First-principles data

Task: estimate the r²SCAN+rVV10 result for PbZn2TiO6 (space group R3).
Answer: net magnetization 0.00 μB per atom

Task: estimate the DFT (r2SCAN) result for PrMg2 (space group Fd-3m).
Answer: mass per unit volume 3.82 g cm⁻³, formation energy ΔEcp relative to the most competing phases 6 meV per atom and N(EF) 0.89 per eV per atom

Q: What does DFT (r2SCAN) give for La3Pt4Cu4 (space group Immm)?
A: The mass per unit volume is 11.26 g cm⁻³, the formation energy ΔEcp relative to the most competing phases is 58 meV per atom, the cohesive energy per atom is 5.30 eV/atom and the N(EF) is 0.37 per eV per atom.

Q: What does DFT (r2SCAN) give for the (001) surface of BaSc2Ti3Ru4 (space group P4/nmm)?
A: The work function is 2.94 eV.

Task: estimate the DFT-PBE result for Rb3Cu4Se4(001) surface (space group C2/m).
Answer: work function 2.16 eV

Task: estimate the hybrid DFT (HSE06) result for K4SnSe4 (space group Pnma).
Answer: calculated VBM–CBM gap 2.67 eV

Task: estimate the HSE06 configuration-coordinate curves (equal parabolas), with PBE+U band edges corrected to HSE06 result for P-doped Al4Ga32N36.
Answer: activation energy for hole capture 0.00436 eV

Q: What does DFT (r2SCAN) give for TiTa3B4 (space group Amm2)?
A: The calculated VBM–CBM gap is 0.00 eV.

Q: What does HSE (33% exact exchange) defect energies in mass action give for SnS with 10^20.11 sodium dopant atoms per cubic centimetre, synthesized at 500 °C with the anion share set to 1?
A: The log₁₀ of the hole density in cm⁻³ is 20.11, the base-10 logarithm of the compensating charge per cubic centimeter is 17.14, the log10 concentration at the solubility limit (at./cm³) is 19.77 and the chemical potential excess over saturation is 0.125 eV.

Q: What does r²SCAN, harmonic give for Cs2Mg2(SO4)3 (space group P213)?
A: The lowest optical phonon frequency ω_opt(Γ) in r2SCAN (< 0 if imaginary) is 56 cm-1, the highest zone-centre mode frequency from r²SCAN, neglecting LO–TO splitting is 1221 cm-1, the minimum r2SCAN phonon frequency at cell-doubling zone-boundary points (negative if imaginary) is 43 cm-1, the largest imaginary phonon frequency (r2SCAN, given as negative, 0 if none) is 0 cm-1, the r²SCAN maximum phonon frequency ω_max is 1234 cm-1 and the centre of gravity of the r²SCAN vibrational density of states is 470 cm-1.

Task: estimate the r²SCAN+rVV10 result for Cs2Pd3PtSb4 (space group P2).
Answer: net magnetization 0.00 μB per atom

Task: estimate the r²SCAN+rVV10 result for TiTe3 (space group P2_1/m).
Answer: net magnetization 0.00 μB per atom

Task: estimate the r²SCAN+rVV10 result for half-Heusler CaAuBi(100) surface (alternative slab cut).
Answer: E_surf 0.97 J/m²

Q: What does DFT (r2SCAN) give for AuCu3-type USn3?
A: The maximum local magnetic moment is 2.49 Bohr magnetons, the μ0M is 0.00 T, the spin polarization ratio at the Fermi energy (absolute value) is 0.0 % and the energy gain of the FM state over the most stable alternative spin configuration is -109 meV per magnetic atom.

Q: What does hybrid DFT (HSE06) give for BaAg2GeS4 (space group I-42m)?
A: The calculated minimum vertical gap between the valence and conduction bands is 2.09 eV.

Task: estimate the r²SCAN+rVV10 result for Ba2MgPoO6 (space group Fm-3m).
Answer: volume 14.1 Å3/atom

Task: estimate the DFT (r2SCAN) result for Ir3Zn (space group Pm-3m).
Answer: volume 14.1 Å3/atom

Q: What does our DFT code and PySCF (periodic CASCI) give for Mo³⁺ in Cs2NaInCl6 at P = 2 GPa?
A: The ⁴A_2 → ²E transition energy is 1.167 eV, the ⁴T_2 Stokes shift is 0.566 eV and the emitted photon energy is 1.167 eV.

Task: estimate the r²SCAN+rVV10 result for the (001) surface of Tl2Cu2ThSe4 (space group C2/m).
Answer: IE (semilocal DFT) 3.88 eV and semi-local DFT electron affinity (EA) 2.68 eV

Task: estimate the r²SCAN+rVV10 result for CsSiHS (space group P2_1/m).
Answer: net magnetization 0.00 μB per atom

Q: What does DFT (r2SCAN) give for NaHoAl4C4 (space group P-3m1) (remark: 4f moments left out)?
A: The net magnetization is 0.00 μB per atom.

Q: What does r²SCAN+rVV10 give for chalcopyrite ZnSiAs2(101) surface (space group I-42d)?
A: The E_surf is 1.03 J/m².

Task: estimate the DFT (r2SCAN) result for PrNiAs2 (space group Cmme).
Answer: volume 20.1 Å3/atom

Q: What does DFT (r2SCAN) give for Na6Li2Ti7O18 (space group C222_1)?
A: The mass per unit volume is 3.43 g cm⁻³, the formation energy ΔEcp relative to the most competing phases is 28 meV per atom and the cohesive energy per atom is 5.71 eV/atom.

Q: What does DFT (r2SCAN) give for LaNiSi (space group Pnma) (without spin polarization)?
A: The ΔHf is -0.67 eV/atom.

Q: What does DFT (r2SCAN) give for Na8AuSc7O16 (space group C2/m)?
A: The ΔHf is -2.78 eV/atom.

Task: estimate the PBEsol ΔSCF, scaled to measurement result for YOF (space group P2_1/c).
Answer: predicted lowest Ce³⁺ 4f → 5d excitation energy 3.57 eV

Task: estimate the DFT-PBE result for the Si(NH)–Si dimer terminated by H (left) and NH2 (right) and strained by +1%.
Answer: strain and crowding energy E_strain+crowding 1.16 eV per dimer and ionization potential (IP) 4.06 eV

Task: estimate the RPBE result for Pt3Au/Pt(111), 400 °C, 100 Pa.
Answer: E_exch with layer 2 (minimum) 0.39 eV and barrier for the reaction of OH with atomic hydrogen 0.29 eV

Task: estimate the r²SCAN+rVV10 result for Nd2TeS2 (space group P-3m1).
Answer: volume 28.8 Å3/atom
In the lab, it shows a volume of 28.33 Å³/atom (diffraction).

Q: What does VASP (PBE) with the Peierls-Nabarro model give for W–20Mo strained −0.5% glide, +1% normal?
A: The shear modulus G is 144 GPa, the C′ is 156 GPa and the Peierls–Nabarro stress is 5.20 GPa.

Q: What does our DFT code (PBEsol) give for Si: silicon with 1 B added and 3 Si removed, in charge state −2, structure 1c87d4?
A: The energy relative to the initial configuration is -1.32 eV.